First-principles data

Q: What does PBEsol give for Li₃CeSb₂ [No. 164]?
A: The volume is 21.5 Å³ per atom.

Q: What does r²SCAN+rVV10 give for SnPtS₄ [No. 10]?
A: The volume is 20.9 Å³ per atom.

Q: What does SevenNet-0 (machine-learned potential) give for VNi₅ [No. 65]?
A: The volume is 11.0 Å³ per atom.

Q: What does r²SCAN give for CoPtNi₃Al₅ [No. 107] (+3% (001) biaxial strain)?
A: The volume is 12.3 Å³ per atom.

Task: estimate the SevenNet-0 (machine-learned potential) result for Sb₄N₆Se [No. 58].
Answer: volume 21.3 Å³ per atom

In the lab, unstrained IrSi (Pnma) shows a volume of 13.99 Å³/atom (diffraction).
Task: estimate the PET-MAD-S 1.6 (machine-learned potential) result for MnP-type iridium monosilicide [No. 62] (uniaxial [010] strain of +4.5%).
Answer: volume 14.7 Å³ per atom

Task: estimate the MACE-MPA-0 (machine-learned potential) result for Co₂NiAg₃ [No. 156].
Answer: volume 14.7 Å³ per atom

In experiments on AgBiSe2 (R-3m) at ambient pressure, the volume is 24.77 Å³/atom (diffraction).
Task: estimate the PBEsol result for rhombohedral silver bismuth diselenide (at 1.5 GPa).
Answer: volume 23.2 Å³ per atom